DFT results

| compound | symmetry | case | method | remark | volume [Å³ per atom] | lab value |
|---|---|---|---|---|---|---|
| HfScIr2 | Fm-3m | - | r2SCAN | - | 17 | - |
| Ti-Mn-Pd compound Ti₄Mn₃Pd | P4/mmm, no. 123 | +1.6% uniaxial strain parallel to [110] | SevenNet-l3i5 (machine-learned potential) | - | 14 | - |
| In₇P₅As₂ | I4̄m2, no. 119 | +4.5% (100) biaxial strain | PBEsol | - | 28 | - |
| Mn-Au compound MnAu₃ | Pm3̄m, no. 221 | - | SevenNet-l3i5 (machine-learned potential) | not the ground state | 17 | - |
| CoNiAl4O8 | F-43m | - | r2SCAN | not the ground state | 9 | - |
| Ga₃BiTe₂ (gallium bismuth telluride) | I4/mmm, no. 139 | - | AM05 | - | 25 | - |
| gadolinium oxychloride (GdOCl) | P4/nmm, no. 129 | -3% uniaxial strain parallel to [001] | r2SCAN | - | 17 | - |
| C₁₀H₄Cl₄N₂O₂ | C2/c, no. 15 | P = 4.5 GPa | rVV10 | - | 11 | C10H4Cl4N2O2 (C2/c) at ambient pressure: volume = 13.57 Å³/atom (173 K, diffraction) |
| Mn-Co-Pt-Ni compound MnCo₃Pt₂Ni₂ | P4̄m2, no. 115 | P = 4 GPa | HSE06 | - | 13 | - |
| Fe-Co compound FeCo | Pnma, no. 62 | - | PBEsol | - | 11 | FeCo (Pm-3m): volume = 11.66 Å³/atom (diffraction) |
| Cd4SSe2Te | P-4m2 | +0.5% uniaxial strain along [001] | PET-OMAD-S+D3(BJ) (machine-learned potential) | - | 28 | - |
| infinite-layer SrCuO₂ | P4/mmm, no. 123 | -1.5% uniaxial strain parallel to [001] | r2SCAN | - | 13 | - |